Simulation summary

Compound, Space group, Case, Theory, Result, measured
ferroelectric orthorhombic hafnium oxide, -, -, DFT-PBE, density 10.35 g/cm³; lattice constant a 5.268 Å; lattice constant b 5.048 Å; lattice constant c 5.079 Å; mean distance from the Hf site to its 7 nearest neighbours 2.156 Å, HfO2 (phase not stated): density 10.2 g/cm³
VZnSrO4, "I4mm, #107", -, DFT-PBE, density 5.043 g/cm³; mean distance to the nearest neighbour 1.930 Å; lattice constant a 3.742 Å; lattice constant c 12.60 Å; mean distance from the Zn site to its 9 nearest neighbours 2.626 Å, -
Cd2MnZnTe4, Cm, -, DFT-PBE, density 5.320 g/cm³; mean distance to the nearest neighbour 2.741 Å; lattice constant a 15.08 Å; lattice constant b 4.556 Å; lattice constant c 7.893 Å; β of the conventional cell 99.97 °, -
ReSSe, "R3m, #160", -, PBE+D3(BJ), density 9.189 g/cm³; mean distance to the nearest neighbour 2.437 Å; lattice constant a 3.136 Å; lattice constant c 18.93 Å; mean distance from the Re site to its 6 nearest neighbours 2.474 Å, -
Cu3Co, Cmmm, -, DFT (LDA), density 9.641 g/cm³; mean distance to the nearest neighbour 2.398 Å; lattice constant a 2.612 Å; lattice constant b 4.022 Å; lattice constant c 8.184 Å; mean distance from the Cu site to its 8 nearest neighbours 2.414 Å, -
Sc5GaN6, C2/m, -, DFT-PBEsol, density 4.811 g/cm³; mean distance to the nearest neighbour 2.195 Å; lattice constant a 16.19 Å; lattice constant b 3.133 Å; lattice constant c 5.446 Å; β of the conventional cell 108.9 °, -
AlGaCu2O4, "P2/m, #10", -, DFT-PBE, density 5.507 g/cm³; mean distance to the nearest neighbour 1.900 Å; lattice constant a 5.124 Å; lattice constant b 2.949 Å; lattice constant c 5.990 Å; β of the conventional cell 106.5 °, -
Sn2S3Se, "Cm, #8", "Cm chemical order, 42% hetero-pairs", PBE+D3(BJ), density 4.900 g/cm³; mean distance to the nearest neighbour 2.607 Å; lattice constant a 24.31 Å; lattice constant b 3.714 Å; lattice constant c 6.419 Å; β of the conventional cell 105.2 °, -
cubic Ag2O, Pn-3m, -, DFT-PBEsol, density 7.395 g/cm³; mean distance to the nearest neighbour 2.037 Å; lattice constant a 4.704 Å; mean distance from the Ag site to its 2 nearest neighbours 2.037 Å, "density 7.22 g/cm³ (cubic, 298 K), a = 4.72 Å (cubic, 298 K)"
Cd2SeTe, "P3m1, #156", -, DFT-PBEsol, density 5.745 g/cm³; mean distance to the nearest neighbour 2.683 Å; lattice constant a 4.447 Å; lattice constant c 7.280 Å; mean distance from the Cd site to its 4 nearest neighbours 2.728 Å, -
TaBiPb2O6, "P4/mmm, #123", -, DFT-PBE, density 9.505 g/cm³; mean distance to the nearest neighbour 2.243 Å; lattice constant a 4.279 Å; lattice constant c 8.590 Å; mean distance from the Pb site to its 12 nearest neighbours 3.035 Å, -
WHfO5, "Amm2, #38", -, DFT-PBE, density 7.270 g/cm³; mean distance to the nearest neighbour 1.919 Å; lattice constant a 3.864 Å; lattice constant b 3.861 Å; lattice constant c 13.54 Å; mean distance from the Hf site to its 5 nearest neighbours 2.052 Å, -
SnZn3O4, P3m1, -, DFT-PBEsol, density 5.952 g/cm³; mean distance to the nearest neighbour 2.007 Å; lattice constant a 3.275 Å; lattice constant c 11.38 Å; mean distance from the Sn site to its 4 nearest neighbours 2.314 Å, -
MnAuP, "P-62m, #189", -, DFT-PBEsol, density 10.34 g/cm³; mean distance to the nearest neighbour 2.403 Å; lattice constant a 6.742 Å; lattice constant c 3.460 Å; mean distance from the Au site to its 4 nearest neighbours 2.514 Å, -
BeNi, Pm-3m, +0.8% biaxial strain in the (001) plane, DFT-PBEsol, density 6.486 g/cm³; mean distance to the nearest neighbour 2.241 Å; shortest distance from Be to its first shell of neighbours 2.241 Å; longest distance from Be to its first shell of neighbours 2.241 Å; strain normal to the (001) plane -1.082 %, "unstrained BeNi (B2, Pm-3m): density 6.25 g/cm³"
Pb3Si5C4Ge4, P3m1, at 5 GPa, DFT (r2SCAN), density 6.367 g/cm³; mean distance to the nearest neighbour 2.151 Å; mean distance from the Pb site to its first shell of neighbours 2.224 Å, -
TaOTe, Cmmm, -, DFT-PBE, density 9.545 g/cm³; mean distance to the nearest neighbour 2.318 Å; lattice constant a 6.781 Å; lattice constant b 10.02 Å; lattice constant c 3.322 Å; mean distance from the Te site to its 3 nearest neighbours 2.776 Å, -
SnZn, "Pbca, #61", -, DFT-PBEsol, density 6.748 g/cm³; mean distance to the nearest neighbour 2.637 Å; lattice constant a 4.743 Å; lattice constant b 8.136 Å; lattice constant c 9.392 Å; mean distance from the Sn site to its 5 nearest neighbours 2.795 Å, -
Zr2S3Se, P3m1, -, PBE+D3(BJ), density 4.371 g/cm³; mean distance to the nearest neighbour 2.574 Å; lattice constant a 3.658 Å; lattice constant c 11.72 Å; mean distance from the Zr site to its 6 nearest neighbours 2.586 Å, -
Co2GdGe2, "I4/mmm, #139", -, DFT-PBEsol, density 9.050 g/cm³; mean distance to the nearest neighbour 2.458 Å; lattice constant a 3.918 Å; lattice constant c 10.05 Å; mean distance from the Co site to its 4 nearest neighbours 2.308 Å, "a = 3.99, c = 10.1 Å (ThCr2Si2-type tetragonal, 300 K, powder x-ray diffraction)"
WAs, "I4_1md, #109", -, DFT-PBEsol, density 13.40 g/cm³; mean distance to the nearest neighbour 2.546 Å; lattice constant a 3.346 Å; lattice constant c 11.46 Å; mean distance from the W site to its 6 nearest neighbours 2.547 Å, -
HfZrPb2O6, "P4mm, #99", -, DFT-PBE, density 8.755 g/cm³; mean distance to the nearest neighbour 2.154 Å; lattice constant a 4.161 Å; mean distance from the Hf site to its first shell of neighbours 1.987 Å, -
Ge5C3, "Pmm2, #25", -, DFT-PBEsol, density 5.893 g/cm³; mean distance to the nearest neighbour 2.049 Å; lattice constant a 3.329 Å; lattice constant b 6.972 Å; lattice constant c 4.846 Å; mean distance from the C site to its 4 nearest neighbours 2.021 Å, -
TeSbBr, "P-6m2, #187", -, rev-vdW-DF2, density 6.275 g/cm³; mean distance to the nearest neighbour 3.141 Å; lattice constant a 3.728 Å; lattice constant c 14.48 Å; mean distance from the Te site to its 6 nearest neighbours 3.338 Å, -
rock-salt PbSe, Fm-3m, -, DFT-PBEsol, density 8.399 g/cm³; mean distance to the nearest neighbour 3.047 Å; lattice constant a 6.094 Å; mean distance from the Pb site to its 6 nearest neighbours 3.047 Å, "density 8.274 g/cm³ (NaCl type, 300 K), a = 6.124 Å (298 K)"
zincblende germanium carbide, -, (001)-plane biaxial strain: -1%, DFT-PBEsol, density 5.993 g/cm³; mean distance to the nearest neighbour 1.968 Å; shortest distance from Ge to its first shell of neighbours 1.968 Å; longest distance from Ge to its first shell of neighbours 1.968 Å; strain normal to the (001) plane 0.695 %, -
ScLa5O9, "Cm, #8", -, DFT (r2SCAN), density 6.130 g/cm³; mean distance to the nearest neighbour 2.266 Å; lattice constant a 13.58 Å; lattice constant b 3.970 Å; lattice constant c 9.276 Å; β of the conventional cell 106.9 °, -
MnHfSi, "Pnma, #62", -, DFT-PBEsol, density 9.921 g/cm³; mean distance to the nearest neighbour 2.461 Å; lattice constant a 6.448 Å; lattice constant b 3.621 Å; lattice constant c 7.499 Å; mean distance from the Mn site to its 6 nearest neighbours 2.521 Å, -
In2HgTe4, "Ama2, #40", -, DFT (r2SCAN), density 6.132 g/cm³; mean distance to the nearest neighbour 2.803 Å; lattice constant a 9.014 Å; lattice constant b 8.974 Å; lattice constant c 12.60 Å, "In2HgTe4 (defect chalcopyrite, I-4): density 6.3 g/cm³ (structure assignment uncertain)"
spinel nickel chromite, "Fd-3m, #227", (001)-plane biaxial strain: +1.5%, DFT (r2SCAN), density 5.278 g/cm³; mean distance to the nearest neighbour 1.965 Å; shortest distance from Ni to its first shell of neighbours 1.958 Å; longest distance from Ni to its first shell of neighbours 1.958 Å; strain normal to the (001) plane -2.877 %, "unstrained NiCr2O4 (spinel, Fd-3m): density 5.27 g/cm³"
MnCoB, Fmmm, -, DFT-PBE, density 7.762 g/cm³; mean distance to the nearest neighbour 2.136 Å; lattice constant a 4.184 Å; lattice constant b 7.060 Å; lattice constant c 7.223 Å; mean distance from the Mn site to its 15 nearest neighbours 2.482 Å, -
TlAsO4, I-4, -, DFT-PBEsol, density 5.287 g/cm³; mean distance to the nearest neighbour 1.791 Å; lattice constant a 5.819 Å; lattice constant c 6.369 Å; mean distance from the Tl site to its 4 nearest neighbours 2.151 Å, -